Calculated properties

| formula | space group | system | theory | volume [Å³ per atom] | lab value |
|---|---|---|---|---|---|
| BaCs2S4Zr | P-3m1 | - | PET-OMat-S (machine-learned potential) | 31.6 | - |
| ordered W0.8Mo0.2N | P-6m2 | biaxial ε∥ = -2%, (0001) plane | SevenNet-0 (machine-learned potential) | 10.1 | - |
| CHf3N3W | P4mm | - | DFT (PBE) | 11.5 | - |
| NaSb | P2_1/c | +3% uniaxial deformation along [100] | DFT (PBE) | 30.7 | unstrained NaSb (P21/c): volume = 29.80 Å³/atom (diffraction) |
| MgTi2O4 | Fd-3m | -2.4% biaxial strain in the (001) plane | PET-OMat-S (machine-learned potential) | 10.9 | - |
| Sr2NbTiO6 | P4/mmm | at 8 GPa | SevenNet-0 (machine-learned potential) | 12.5 | - |
| TiW2NbSi4 | Pmm2 | +2% uniaxial strain along [010] | PET-OMat-S (machine-learned potential) | 15.2 | - |
| Ge2Ni2O5 | P-3m1 | - | vdW-DF | 12.9 | - |
| Ta2NbC3 | C2/m | - | DFT (PBEsol) | 11.0 | - |
| PtCoNiSi6 | I4mm | at 6 GPa | SevenNet-0 (machine-learned potential) | 13.5 | - |
| BGaPSb | P3m1 | - | PBEsol+D3(BJ) | 18.6 | - |
| β-gallium selenide | - | - | rev-vdW-DF2 | 25.0 | volume = 24.13 Å³/atom (diffraction) |
| HfTi2W8Zr | P3m1 | biaxial ε∥ = -2.4%, (0001) plane | r2SCAN meta-GGA | 17.3 | - |
| cubic perovskite CaCrO3 | - | P = 2.5 GPa | DFT (PBEsol) | 10.2 | - |
| AuSbSn8 | C222 | biaxial ε∥ = -0.75%, (001) plane | DFT (PBE) | 28.1 | - |
| LiTi | P4/nmm | - | PET-OMat-S (machine-learned potential) | 18.4 | - |
| ordered Mg0.5Zn0.5O | R3m | - | r2SCAN+D3(BJ)-ATM | 11.7 | - |
| ordered WS1.5Se0.5 | P3m1 | biaxial ε∥ = -1%, (0001) plane | PET-OMAD-S+D3(BJ) (machine-learned potential) | 16.8 | - |
| SrPbZrNbO6 | P4mm | at 5 GPa | DFT (PBEsol) | 13.3 | - |
| CHfNNb | R3m | -1.5% uniaxial deformation along [1-100] | CHGNet 0.3.0 (machine-learned potential) | 11.6 | - |
| GeHf5N8 | I-4 | biaxial ε∥ = -1.5%, (001) plane | PET-OMat-S (machine-learned potential) | 14.8 | - |
| Mo3ReS6Se2 | P3m1 | - | PBE+D3(BJ) | 17.6 | - |
| PbSiCSn | P3m1 | - | rev-vdW-DF2 | 22.6 | - |
| ordered Cd0.2Hg0.8Te | I-4m2 | biaxial ε∥ = +1.5%, (100) plane | Stillinger-Weber (force field) | 34.3 | - |
| AsGePZn | I2_12_12_1 | -2% uniaxial deformation along [010] | SevenNet-l3i5 (machine-learned potential) | 21.8 | - |
| CsRbTeI6 | F-43m | - | DFT (PBEsol) | 43.0 | - |
| Pa3Sb4 | I-43d | -0.5% uniaxial deformation along [110] | DFT (PBEsol) | 26.2 | - |
| FeMn | Pm-3m | -1.5% uniaxial deformation along [111] | DFT (PBEsol) | 10.6 | - |
| anatase-type SnO2 | I41/amd | - | r2SCAN meta-GGA | 13.6 | SnO2 (P42/mnm): volume = 11.92 Å³/atom (diffraction) |
| Cu6NbSe8Ta | P-42m | - | DFT (PBEsol) | 22.0 | - |
| B1 indium nitride | - | - | r2SCAN meta-GGA | 12.6 | InN (P63mc): volume = 15.39 Å³/atom (diffraction) |
| CSi2 | Imma | P = 3 GPa | PET-OMAD-S (machine-learned potential) | 12.0 | - |